Relaxed structures from a DFT study of Fe on In's site in InP (F-43m)

They can include metastable forms and reference structures, such as a clean host or a free molecule. Learned potentials proposed many of the starting structures, and made any amorphous part.

A periodic cell (FeIn26P27, charge +1, net moment 2 μB), relaxed in HSE06:
54
Lattice="-8.8286 0 8.8286 0 8.8286 8.8286 -8.8286 8.8286 0" pbc="T T T"
In -2.936 0.025 2.935
In -5.892 2.961 2.935
In -8.836 5.924 2.939
In -2.94 5.885 2.944
In -8.832 11.737 2.921
P -4.414 4.41 4.413
P -7.344 7.353 4.417
P -10.3 10.294 4.43
In -5.894 0.023 5.891
In -2.939 2.967 5.892
In -11.768 5.89 5.89
In -5.884 5.884 5.889
In -8.821 8.825 5.892
In -5.891 11.779 5.892
P -7.364 4.391 7.354
P -10.291 7.348 7.362
P -4.414 7.365 7.351
P -13.228 10.289 7.36
P -7.365 10.303 7.363
P -10.291 13.264 7.363
In -5.908 2.911 8.816
In -14.718 5.925 8.825
In -8.829 5.872 8.83
In -2.93 5.932 8.825
In -11.761 8.822 8.836
In -5.896 8.83 8.826
In -8.823 11.795 8.835
Fe -8.83 17.632 8.823
P -16.27 10.186 10.217
P -10.225 16.267 10.248
P -10.3 4.39 10.298
P -7.364 7.349 10.296
P -13.241 7.358 10.313
P -10.293 10.302 10.295
P -4.42 10.293 10.296
P -13.248 13.232 10.294
P -7.355 13.269 10.302
In -5.893 5.888 11.765
In -8.831 8.83 11.765
In -14.724 8.854 11.765
In -11.763 11.781 11.767
P -10.307 7.362 13.243
P -13.243 10.312 13.24
P -7.359 10.297 13.237
P -16.192 13.232 13.238
P -10.296 13.237 13.248
P -13.244 16.179 13.241
In -8.825 5.932 14.725
In -11.757 8.864 14.728
In -8.85 11.736 14.737
P -13.238 13.234 16.188
P -10.214 10.193 16.273
P -16.24 16.264 16.257
In -11.751 11.74 17.644

A periodic cell (FeIn26P27, charge -3, net moment 2 μB), relaxed in HSE06:
54
Lattice="-8.8286 0 8.8286 0 8.8286 8.8286 -8.8286 8.8286 0" pbc="T T T"
P -4.414 4.415 4.414
P -7.359 7.357 4.394
P -10.302 10.305 4.402
In -5.894 5.906 5.888
In -8.828 8.829 5.873
In -11.761 11.779 5.896
P -7.353 10.299 7.348
P -7.352 4.399 7.353
P -10.31 7.351 7.351
P -4.395 7.351 7.363
P -13.256 10.305 7.355
P -10.296 13.263 7.364
In -8.834 5.876 8.823
In -11.784 8.832 8.831
In -5.876 8.834 8.824
In -8.824 11.776 8.831
Fe -8.829 17.651 8.828
In -14.759 11.729 8.886
In -11.716 14.767 8.892
P -16.298 10.197 10.188
P -10.185 16.304 10.19
P -10.305 4.401 10.304
P -7.351 7.345 10.305
P -13.264 7.355 10.293
P -10.306 10.303 10.304
P -4.401 10.299 10.305
P -13.238 13.238 10.291
P -7.362 13.263 10.296
In -14.763 8.884 11.721
In -17.601 11.729 11.725
In -8.881 14.767 11.722
In -11.717 17.608 11.722
In -11.77 5.906 11.762
In -8.833 8.834 11.781
In -11.781 11.767 11.8
In -5.899 11.779 11.757
In -14.697 14.701 11.789
P -13.242 10.266 13.246
P -16.197 13.239 13.246
P -10.282 13.24 13.239
P -13.24 16.208 13.247
P -10.293 7.349 13.262
P -7.353 10.3 13.254
In -14.69 11.769 14.702
In -11.78 14.693 14.702
In -11.719 8.883 14.765
In -8.887 11.728 14.756
In -17.596 14.766 14.77
In -14.766 17.61 14.766
P -13.244 13.241 16.201
P -10.188 10.195 16.298
P -16.297 16.305 16.3
In -11.73 11.729 17.599
In -14.766 14.764 17.601

A periodic cell (FeIn26P27, net moment 5 μB), relaxed in DD-RSH-CAM with forces of up to 0.18 eV/Å left:
54
Lattice="-8.8286 0 8.8286 0 8.8286 8.8286 -8.8286 8.8286 0" pbc="T T T"
In -2.929 0.01 2.928
In -5.888 2.954 2.942
P -4.414 4.419 4.414
P -7.357 7.361 4.411
P -10.298 10.3 4.418
In -5.9 0.01 5.899
In -8.828 2.925 5.91
In -2.942 2.954 5.885
In -5.885 5.896 5.882
In -8.827 8.831 5.888
P -7.357 4.419 7.356
P -10.301 7.354 7.355
P -4.413 7.361 7.357
P -13.237 10.3 7.358
P -7.354 10.301 7.356
P -10.296 13.244 7.36
In -11.746 2.924 8.832
In -5.909 2.927 8.823
In -14.725 5.903 8.824
In -8.829 5.891 8.829
In -2.933 5.903 8.83
In -11.769 8.831 8.83
In -5.888 8.831 8.829
In -8.828 11.772 8.829
Fe -8.825 17.629 8.832
P -16.276 10.22 10.207
P -10.238 16.255 10.234
P -10.299 4.418 10.302
P -13.245 7.361 10.301
P -7.354 7.354 10.304
P -10.302 10.302 10.303
P -4.417 10.301 10.3
P -13.247 13.235 10.294
P -7.36 13.246 10.298
In -8.83 2.927 11.749
In -14.736 8.847 11.75
In -11.772 5.897 11.773
In -8.829 8.831 11.769
In -11.776 11.777 11.775
In -14.711 14.713 11.774
In -8.836 14.732 11.76
P -10.298 7.361 13.247
P -13.241 10.294 13.245
P -7.358 10.3 13.241
P -16.189 13.236 13.24
P -10.294 13.235 13.249
P -13.241 16.189 13.244
In -8.823 5.904 14.726
In -11.748 8.845 14.738
In -14.709 11.777 14.712
In -11.774 14.712 14.713
P -13.236 13.234 16.194
P -10.203 10.212 16.285
P -16.248 16.255 16.251

A periodic cell (FeIn26P27, charge -1, net moment 4 μB), relaxed in DD-RSH-CAM:
54
Lattice="-8.8286 0 8.8286 0 8.8286 8.8286 -8.8286 8.8286 0" pbc="T T T"
P -4.415 4.419 4.415
P -7.359 7.361 4.396
P -10.3 10.305 4.402
In -2.939 2.948 5.887
In -5.889 5.906 5.883
In -8.831 8.832 5.873
P -7.348 4.413 7.351
P -10.301 7.355 7.359
P -4.401 7.357 7.359
P -13.253 10.306 7.354
P -7.358 10.299 7.356
P -10.3 13.254 7.356
In -8.828 5.877 8.829
In -11.784 8.834 8.827
In -5.874 8.834 8.829
In -8.829 11.785 8.829
Fe -8.824 17.62 8.833
In -14.745 11.751 8.856
In -11.753 14.736 8.861
P -16.251 10.257 10.234
P -10.308 4.413 10.306
P -13.256 7.358 10.299
P -7.354 7.355 10.3
P -10.299 10.298 10.302
P -4.404 10.305 10.306
P -13.247 13.236 10.292
P -7.356 13.256 10.301
P -10.262 16.223 10.258
In -14.747 8.873 11.735
In -17.631 11.753 11.739
In -11.747 17.635 11.747
In -11.771 5.905 11.772
In -8.825 8.832 11.783
In -11.78 11.777 11.778
In -5.891 11.777 11.769
In -14.71 14.708 11.778
In -8.865 14.736 11.752
P -13.24 10.284 13.245
P -16.193 13.234 13.242
P -10.291 13.232 13.249
P -13.242 16.192 13.244
P -10.298 7.361 13.261
P -7.354 10.304 13.256
In -8.855 11.749 14.749
In -14.704 11.776 14.708
In -17.623 14.738 14.734
In -11.775 14.708 14.709
In -14.738 17.634 14.739
In -11.737 8.871 14.753
P -13.234 13.234 16.196
P -16.224 16.223 16.228
P -10.229 10.249 16.257
In -11.738 11.746 17.63
In -14.731 14.735 17.622

A periodic cell (FeIn26P27, charge -2, net moment 3 μB), relaxed in DD-RSH-CAM:
54
Lattice="-8.8286 0 8.8286 0 8.8286 8.8286 -8.8286 8.8286 0" pbc="T T T"
In -5.894 2.951 2.942
P -4.414 4.423 4.412
P -7.356 7.356 4.391
P -10.297 10.303 4.406
In -2.94 2.953 5.883
In -5.893 5.902 5.884
In -8.823 8.827 5.877
In -5.878 11.759 5.883
P -7.353 4.404 7.354
P -4.397 7.348 7.358
P -10.302 7.359 7.358
P -13.244 10.307 7.357
P -7.367 10.298 7.364
P -10.305 13.258 7.357
In -8.833 5.88 8.825
In -11.782 8.828 8.835
In -5.877 8.834 8.82
In -8.824 11.791 8.832
Fe -8.828 17.64 8.829
In -14.734 11.755 8.858
In -11.752 14.738 8.864
P -16.251 10.258 10.228
P -10.306 4.403 10.303
P -13.262 7.351 10.301
P -7.356 7.356 10.297
P -10.294 10.3 10.287
P -4.41 10.304 10.303
P -13.236 13.232 10.301
P -7.35 13.262 10.303
P -10.257 16.239 10.254
In -14.743 8.868 11.74
In -17.625 11.753 11.746
In -11.751 17.645 11.75
In -11.768 5.905 11.768
In -8.836 8.832 11.775
In -11.767 11.759 11.786
In -14.708 14.709 11.774
In -8.858 14.736 11.753
P -13.242 10.281 13.245
P -16.185 13.236 13.245
P -10.295 13.237 13.244
P -13.24 16.192 13.246
P -10.297 7.354 13.265
P -7.359 10.297 13.252
In -11.74 8.869 14.749
In -8.863 11.75 14.738
In -17.623 14.739 14.738
In -11.772 14.701 14.716
In -14.734 17.645 14.737
P -13.245 13.234 16.189
P -16.225 16.239 16.235
P -10.232 10.251 16.26
In -11.753 11.752 17.624
In -14.729 14.734 17.625

A periodic cell (FeIn26P27, charge +1, net moment 2 μB), relaxed in DD-RSH-CAM:
54
Lattice="-8.8286 0 8.8286 0 8.8286 8.8286 -8.8286 8.8286 0" pbc="T T T"
In -2.94 0.012 2.935
In -5.895 2.962 2.94
In -8.843 5.927 2.931
In -8.829 11.741 2.919
P -4.413 4.413 4.415
P -7.349 7.355 4.413
P -10.298 10.295 4.425
In -5.891 0.009 5.889
In -2.937 2.965 5.889
In -11.769 5.887 5.889
In -5.89 5.886 5.887
In -8.822 8.829 5.891
In -5.891 11.78 5.89
P -4.42 7.36 7.349
P -7.363 4.392 7.354
P -10.293 7.348 7.36
P -13.23 10.294 7.358
P -7.361 10.303 7.364
P -10.292 13.263 7.362
In -5.908 2.915 8.822
In -14.715 5.92 8.819
In -8.83 5.873 8.83
In -2.936 5.927 8.826
In -11.765 8.827 8.834
In -5.891 8.832 8.83
In -8.823 11.796 8.834
Fe -8.824 17.64 8.823
P -10.302 4.392 10.299
P -7.363 7.348 10.297
P -13.239 7.356 10.311
P -16.23 10.216 10.251
P -10.294 10.303 10.295
P -4.422 10.299 10.301
P -13.247 13.231 10.292
P -7.354 13.268 10.301
P -10.269 16.246 10.266
In -11.767 5.888 11.772
In -5.893 5.886 11.765
In -8.83 8.833 11.768
In -14.721 8.857 11.766
In -11.764 11.781 11.769
P -10.304 7.361 13.245
P -13.24 10.305 13.243
P -7.359 10.297 13.242
P -16.197 13.232 13.239
P -10.29 13.235 13.247
P -13.243 16.177 13.241
In -8.819 5.932 14.728
In -11.757 8.863 14.731
In -8.852 11.737 14.739
P -10.25 10.215 16.249
P -13.236 13.229 16.19
P -16.202 16.239 16.23
In -11.752 11.741 17.642

A periodic cell (FeIn26P27, charge -3, net moment 2 μB), relaxed in DD-RSH-CAM:
54
Lattice="-8.8286 0 8.8286 0 8.8286 8.8286 -8.8286 8.8286 0" pbc="T T T"
P -4.416 4.416 4.413
P -7.37 7.361 4.388
P -10.303 10.299 4.385
In -2.958 2.915 5.871
In -5.886 5.92 5.877
In -8.839 8.835 5.868
In -8.81 14.723 5.941
P -7.352 4.427 7.348
P -10.315 7.357 7.345
P -7.351 10.29 7.349
P -10.313 13.211 7.349
P -4.393 7.353 7.369
P -13.275 10.297 7.352
Fe -8.828 0.045 8.828
In -8.831 5.899 8.825
In -11.789 8.838 8.82
In -5.867 8.839 8.838
In -8.824 11.766 8.831
In -5.939 14.719 8.801
In -14.726 11.777 8.853
In -11.717 14.725 8.853
P -16.244 10.295 10.24
P -10.157 16.222 10.156
P -10.309 4.429 10.304
P -13.269 7.358 10.283
P -7.344 7.352 10.313
P -10.306 10.293 10.306
P -4.375 10.283 10.313
P -7.341 13.208 10.316
P -13.232 13.256 10.301
In -14.752 8.869 11.731
In -8.852 14.721 11.72
In -11.677 17.553 11.701
In -11.78 5.92 11.77
In -8.82 8.838 11.789
In -5.869 11.73 11.786
In -17.633 11.776 11.759
In -11.775 11.773 11.789
In -14.684 14.719 11.803
P -13.243 10.275 13.246
P -10.296 13.259 13.237
P -13.243 16.251 13.243
P -10.289 7.353 13.264
P -7.347 10.287 13.277
P -16.188 13.258 13.253
In -14.701 11.775 14.709
In -8.857 11.764 14.722
In -11.797 14.72 14.686
In -11.73 8.867 14.755
In -14.79 17.555 14.802
P -10.242 10.287 16.245
P -13.247 13.259 16.188
P -16.329 16.221 16.325
In -11.763 11.765 17.631
